First-principles data

When CaPt2Ge2 (space group C2/m) is calculated with r²SCAN, the Drude plasma frequency is 4.66 eV, the root-mean-square Fermi velocity is 7.31 ×10⁵ m/s, the ρ0 × λ is 17.4 ×10⁻¹⁶ Ω m², the lowest free-carrier plasma energy is 3.79 eV, the max. plasma freq. is 5.16 eV and the electrical resistivity times electron mean free path (ρ·λ) for transport along the best axis is 15.0 ×10⁻¹⁶ Ω m².

When CaCuScSe3 (space group P21/m) is calculated with r2SCAN shifted to the HSE06 gap, the refractive index at 589 nm in a direction 31° from the a axis is 2.91, the refractive index at 589 nm for light polarized along b is 3.07 and the n(589 nm) at 45° from c is 3.18.

We ran r²SCAN on SrY5 (space group Cm) and found that its worst-axis ρ0λ is 105 ×10⁻¹⁶ Ω m².

We ran r2SCAN+rVV10 on Hg3As2Br2 (space group P-1) and found that its effective hole mass along a direction 12 degrees from the crystallographic b axis is 0.26 m0, its hole mass 12° off the bc-plane normal is 0.58 m0 and its effective hole mass along a direction tilted 6° from the normal to the a–b plane is 2.6 m0.

We ran r²SCAN on Nb3Ir2Pt (space group P4/mmm) and found that its occupation n_4d per Nb atom is 4.2, its niobium 4d band centre (filled states only, Fermi level at zero) is -2.64 eV, its occupation n_5d per Ir atom is 7.8, its iridium 5d band centre (filled states only, Fermi level at zero) is -3.24 eV, its occupation n_5d per Pt atom is 8.8 and its platinum 5d band centre (filled states only, Fermi level at zero) is -4.05 eV.

When Sc3Nb2WC6 (space group C2/m) is calculated with r²SCAN, the worst-axis ρ0λ is 18.2 ×10⁻¹⁶ Ω m².

When YAgHg2F8 (space group I422) is calculated with r2SCAN shifted to the HSE06 gap, the static refractive index n(0) is 1.67, the optical dielectric constant is 2.78, the refractive index at 589 nm is 1.69, the optical anisotropy Δn in the long-wavelength limit is 0.006, the optical anisotropy Δn (589 nm) is 0.006 and the energy at which direct absorption first reaches 1 per micrometre is 3.46 eV.

When Sc5AlSb2 (space group I4/mcm) is calculated with r²SCAN, the magnetic polarization J is 0.25 T and the spin polarisation P(EF) is 10 %.

When AgAl (space group P-6m2) is calculated with r²SCAN, the CIELAB lightness L* is 89, the color coordinate a* is -1, the CIE b* is -2 and the C*ab is 2.

We ran r²SCAN on HfTi2PtN (space group P4/mmm) and found that its worst-axis ρ0λ is 20.4 ×10⁻¹⁶ Ω m².

When BaZn2 (space group C2/m) is calculated with r²SCAN, the occupation n_5p per Ba atom is 6.0, the barium 5p band centre (filled states only, Fermi level at zero) is -14.13 eV, the occupation n_3d per Zn atom is 10 and the zinc 3d band centre (filled states only, Fermi level at zero) is -7.28 eV.

We ran r2SCAN+rVV10 on Ba3Ta2Se9 (space group P21/c) and found that its volume per atom is 28.5 Å³ per atom. As measured, it has a volume of 28.37 Å³/atom (273 K, diffraction).

When KTl2MgF5 (space group Immm) is calculated with r²SCAN, the electron effective mass along the a axis is 0.42 m0, the electron effective mass along b is 0.63 m0 and the electron effective mass along c is 3.7 m0.

When Rb3Pm2DyTe6 (space group C2/m) is calculated with r2SCAN+rVV10, the electron effective mass along b is 0.42 m0, the electron effective mass along the a axis is 0.42 m0 and the effective electron mass along c* is 0.72 m0.

When Y3Cu2Al7 (space group R-3m) is calculated with r²SCAN, the occupation n_4d per Y atom is 2.2, the yttrium 4d band centre (filled states only, Fermi level at zero) is -1.96 eV, the occupation n_3d per Cu atom is 9.7, the copper 3d band centre (filled states only, Fermi level at zero) is -3.79 eV, the occupation n_3p per Al atom is 2.4 and the aluminum 3p band centre (filled states only, Fermi level at zero) is -3.28 eV.

When C16H16O3 (space group P-1) is calculated with r2SCAN+SOC, the valence-band spin-splitting energy is 0.00 meV, the linear spin-splitting coefficient for holes is 0.00 eV Å, the conduction band spin-splitting energy is 0.00 meV and the spin-splitting coefficient αCB is 0.00 eV Å.

When ErRh2Ge2 (space group I4/mmm) is calculated with r²SCAN, the mean Bader charge on erbium atoms is 1.71 e, the mean Bader charge on rhodium atoms is -0.69 e and the mean Bader charge on germanium atoms is -0.16 e.

We ran r2SCAN+SOC on C7H5N3O2 (space group P-1) and found that its valence-band spin-splitting energy is 0.00 meV, its linear spin-splitting coefficient for holes is 0.00 eV Å, its conduction band spin-splitting energy is 0.00 meV and its spin-splitting coefficient αCB is 0.00 eV Å.

We ran r²SCAN on CaMnCuC (space group P4/nmm) and found that its imaginary part of the dielectric constant due to interband transitions at 0.5 eV is 40, its imaginary part of the dielectric constant due to interband transitions at 0.75 eV is 49, its imaginary part of the dielectric constant due to interband transitions at 1 eV is 25, its imaginary part of the dielectric constant due to interband transitions at 1.25 eV is 18, its imaginary part of the dielectric constant due to interband transitions at 1.5 eV is 16 and its imaginary part of the dielectric constant due to interband transitions at 2 eV is 13.

When Y12In3Al (space group P4/mmm) is calculated with r²SCAN, the enthalpy of formation is -0.30 eV per atom.

We ran r²SCAN on Hf4Fe3Pd (space group Pmmm) and found that its worst-axis ρ0λ is 13.6 ×10⁻¹⁶ Ω m² and its current spin polarization is 56 %.

When Na2Fe3F8 (space group C2/m) is calculated with HSE06, the calculated energy gap is 3.19 eV.

We ran r²SCAN on HfZr6Ti2 (space group P6/mmm) and found that its orbital-resolved DOS at EF for Hf 5d (eV⁻¹ per Hf atom) is 0.85, its orbital-resolved DOS at EF for Zr 4d (eV⁻¹ per Zr atom) is 0.55 and its orbital-resolved DOS at EF for Ti 3d (eV⁻¹ per Ti atom) is 1.50.

When Y6AuP2Se3 (space group C2/m) is calculated with r²SCAN, the DOS at the Fermi level (SOC included) is 0.41 per eV per atom.